First-principles data

Q: What does HSEsol give for ordered PbZr0.5Ti0.5O3 [#25]?
A: The calculated smallest direct gap is 3.578 eV.

Q: What does hybrid DFT (HSE06) give for AgF2H [R-3m]?
A: The calculated smallest direct gap is 3.713 eV.

Task: estimate the rSCAN result for ordered Sn0.125Ge0.125Si0.75 [#111] (+2.25% strain applied along the [110] axis).
Answer: calculated smallest direct gap 0.320 eV

Q: What does DFT (PBEsol) give for potassium zinc telluride (K6ZnTe4) [#186]?
A: The calculated smallest direct gap is 1.570 eV.

Q: What does GW (G0W0@PBE) give for Ge2Ga2O5 [#164] (at 1.5 gigapascals)?
A: The calculated smallest direct gap is 1.386 eV.

Measurements on HfO2 (monoclinic, P21/c) find a smallest direct gap of 5.61 eV (powder, 300 K, diffuse reflectance).
Task: estimate the HSE06@PBE result for hafnium oxide (HfO2) [#12].
Answer: calculated smallest direct gap 7.160 eV

Task: estimate the hybrid DFT (HSE06) result for lithium silver chloride (LiAgCl2) [#123].
Answer: calculated smallest direct gap 3.685 eV

Task: estimate the PBE0 result for TiGeO4 [#65].
Answer: calculated smallest direct gap 3.495 eV

In experiments on SnSe2 (P-3m1), the smallest direct gap is 1.62 eV (CdI2 type (C6), direct transition, optical absorption).
Task: estimate the GW (G0W0@PBE) result for 1T-SnSe2.
Answer: calculated smallest direct gap 1.334 eV

Q: What does GFN1-xTB (tight binding) give for ordered Zr0.25Ti0.75O2 [#21] (biaxial ε_∥ = -1.2%, (100) plane)?
A: The calculated smallest direct gap is 1.724 eV.

Q: What does DFT (PBE) give for yttrium scandium nitride (YScN2) [#156] (+1% strain applied along the [0001] axis) (remark: doubtful: the gap is so narrow that the bands may be crossed or inverted)?
A: The calculated smallest direct gap is 0.698 eV.

Q: What does HSE06@PBE give for AlNO4 [P3121]?
A: The calculated smallest direct gap is 7.927 eV.

Q: What does vdW-DF-C09 give for SnMgGe2O7 [#5]?
A: The calculated smallest direct gap is 2.202 eV.

Q: What does revPBE give for rocksalt CaTe?
A: The calculated smallest direct gap is 2.624 eV.

Experiment gives ZnSe (P63mc) a band gap of 2.83 eV (wurtzite, 300 K, direct).
Task: estimate the GLLB-SC result for wurtzite ZnSe [#186].
Answer: calculated smallest direct gap 2.336 eV

Task: estimate the HSE06@PBE result for GaSbO4 [#152].
Answer: calculated smallest direct gap 3.854 eV

Task: estimate the DFT-LDA result for PtHf2S2Se4 [#156].
Answer: calculated smallest direct gap 1.038 eV

Task: estimate the TPSS result for Cd2SeTe [P3m1].
Answer: calculated smallest direct gap 0.480 eV

Q: What does GW (G0W0@PBE) give for half-Heusler CoTiAs [#216] ([001]–[110] shear strain: +4.5%)?
A: The calculated smallest direct gap is 2.349 eV.

Experiment gives InAs (wurtzite, P63mc) a band gap of 0.48 eV (nanostructure, 10 K, polarized photocurrent spectroscopy).
Task: estimate the PBE0 result for wurtzite InAs [#186].
Answer: calculated smallest direct gap 1.073 eV

Q: What does DFT (PBEsol) give for ordered Ge0.5Si0.5O2 [#65] (in the SnSiO4 lattice)?
A: The calculated smallest direct gap is 1.091 eV.

Q: What does DFT (PBEsol) give for magnesium niobium oxide (MgNb2O5) [#63] (remark: doubtful: the gap is so narrow that the bands may be crossed or inverted)?
A: The calculated smallest direct gap is 0.155 eV.

Q: What does HSE06@PBE give for Cs3Cl2Br [#187]?
A: The calculated smallest direct gap is 5.482 eV.

Task: estimate the hybrid DFT (HSE06) result for AgAuI2 [P3m1].
Answer: calculated smallest direct gap 1.298 eV